Benchmark for ThGa2 (I41/amd)

Formation energy: calculated: DFT (PBEsol) -0.665 eV/atom; r²SCAN+rVV10 -0.749 eV/atom; DFT (PBE) -0.636 eV/atom; r2SCAN meta-GGA -0.741 eV/atom | experiment: -165.3 kJ/mol, or -0.5711 eV/atom (formation enthalpy, 298.15 K, high-temperature gallium solution calorimetry)
Volume: calculated: MACE-MPA-0 (machine-learned potential) 22.37 Å³/atom; r²SCAN+rVV10 21.93 Å³/atom; r2SCAN meta-GGA 22.17 Å³/atom; DFT (PBE) 22.42 Å³/atom; AM05 21.52 Å³/atom; DFT (PBEsol) 21.56 Å³/atom | experiment: 22.10 Å³/atom (diffraction); 21.95 Å³/atom (diffraction)
Lattice constant c: calculated: r2SCAN meta-GGA 14.61 Å | experiment: 14.701 Å (α-Si2Th type); 14.69 Å (ThSi2 type); 14.67 Å (diffraction)